Simulation summary

According to r2SCAN+U, orthorhombic NiIrO4 (nickel iridium oxide) [Cmmm] has a ΔEf of -1.00 eV/atom. According to r2SCAN, orthorhombic CaAgSb (calcium silver antimonide) [Pnma] has a ΔEf of -0.80 eV/atom. According to r2SCAN, NdGaO3 [Pnma] has a ΔEf of -2.93 eV/atom. At the r2SCAN level, monoclinic N2O3Zr8 [C2/m] shows a ΔEf of -1.93 eV/atom. At the r2SCAN level, tetragonal AgAs2Ga3Se2 [P-4m2] shows a ΔEf of -0.48 eV/atom. According to r2SCAN+rVV10, α-praseodymium metaborate has a ΔEf of -2.99 eV/atom. According to r2SCAN, cubic Sr3HgN (strontium mercury nitride) [Pm-3m] has a ΔEf of -0.61 eV/atom. At the r2SCAN level, hexagonal YPdPb intermetallic [P-62m] shows a ΔEf of -0.81 eV/atom. According to HSEsol, monoclinic Y2ZrO5 (yttrium zirconium oxide) [P21/c] has a ΔEf of -3.74 eV/atom. At the r2SCAN level, ScNbGe [I4/mmm] shows a ΔEf of -0.70 eV/atom. At the r2SCAN+rVV10 level, tetragonal CdMgP4Si2 [I-4] shows a ΔEf of -0.40 eV/atom. At the r2SCAN+D4 level, HgF [I4/mmm] shows a ΔEf of -1.37 eV/atom. Experimentally, it has a formation enthalpy of -497 kJ/mol for Hg2F2 (298 K). According to r2SCAN+rVV10, trigonal La3STe2 [P-3m1] has a ΔEf of -2.03 eV/atom. According to PBEsol, VN [Fm-3m] has a ΔEf of -1.17 eV/atom. Measurements on VN (Fm-3m) find a formation enthalpy of -217.3 kJ/mol (B1). At the r2SCAN level, hexagonal SmPdIn intermetallic [P-62m] shows a ΔEf of -0.90 eV/atom. According to r2SCAN+rVV10, olivine-type lithium magnesium phosphate has a ΔEf of -2.81 eV/atom. According to r2SCAN+rVV10, monoclinic barium azide (Ba(N3)2) [P21/m] has a ΔEf of -0.29 eV/atom. In the lab, it shows a formation enthalpy of -0.0326 eV/atom. According to r2SCAN, triclinic Hf15O32Si [P1] has a ΔEf of -3.71 eV/atom. According to r2SCAN, tetragonal MgGa2SnN4 (magnesium gallium tin nitride) [I-42m] has a ΔEf of -0.53 eV/atom. According to HSE06, YNbO2(SeO3)2 [P21/c] has a ΔEf of -1.97 eV/atom. According to r2SCAN, monoclinic cadmium tetraphosphide (CdP4) [P21/c] has a ΔEf of -0.14 eV/atom. According to r2SCAN, CdInPSe [R3m] has a ΔEf of -0.55 eV/atom. According to r2SCAN, rhombohedral SrHf3N4 (strontium hafnium nitride) [R-3m] has a ΔEf of -1.76 eV/atom. According to r2SCAN+rVV10, trigonal molybdenum sulfide selenide (MoSeS) [P-3m1] has a ΔEf of -0.86 eV/atom. At the r2SCAN+rVV10 level, monoclinic Zr4Al2S (zirconium aluminum sulfide) [C2/m] shows a ΔEf of -0.84 eV/atom. At the r2SCAN level, trirutile cobalt tantalate shows a ΔEf of -2.69 eV/atom. At the r2SCAN level, orthorhombic ZnTi4N3 (zinc titanium nitride) [Cmcm] shows a ΔEf of -1.56 eV/atom. According to r2SCAN+U, orthorhombic cobalt(II) sulfate (CoSO4) [Cmcm] has a ΔEf of -1.55 eV/atom. Experimentally, it has a formation enthalpy of -888 kJ/mol (powder, 298.15 K, calorimetry). According to r2SCAN+rVV10, tetragonal MgPtGa4 intermetallic [I4/mcm] has a ΔEf of -0.36 eV/atom. According to r2SCAN, tetragonal Ba2OTe [P4/nmm] has a ΔEf of -2.25 eV/atom. According to r2SCAN, orthorhombic HoPtGe (holmium platinum germanide) [Pnma] has a ΔEf of -1.25 eV/atom. According to r2SCAN, Ca9Bi3N2 [P-3m1] has a ΔEf of -1.04 eV/atom.